Computed values

Calculations on titanium (space group R-3m, no. 166) with GFN1-xTB (tight binding) yield a mean atomic volume of 18 Å³/atom. When Ti (P63/mmc) is measured, the volume is 17.66 Å³/atom (diffraction).
With PET-MAD-S 1.6 (machine-learned potential), we obtain for NaBa2O6At (space group Fm-3m, no. 225) ([001] axis strained uniaxially by -1.2%) a mean atomic volume of 15 Å³/atom.
With LDA, we obtain for SrAuAs (space group P-6m2) (+1.2% biaxial strain in the (0001) plane) a mean atomic volume of 24 Å³/atom.
With PBEsol, we obtain for Ti4RuAu (space group P4/mmm, no. 123) ([001] axis strained uniaxially by +3.6%) a mean atomic volume of 16 Å³/atom.
Calculations on Mg2SnS4 (space group Cmc21, no. 36) with r2SCAN yield a mean atomic volume of 20 Å³/atom.
Calculations on MgZrTe2 (space group P63/mmc, no. 194) (pressurized to 2 GPa) with MS2 yield a mean atomic volume of 24 Å³/atom.
Calculations on ZrTiSiGe (space group Pmmm, no. 47) with PBEsol yield a mean atomic volume of 17 Å³/atom.
Calculations on carbon diselenide (space group Pa-3, no. 205) with rVV10 yield a mean atomic volume of 29 Å³/atom.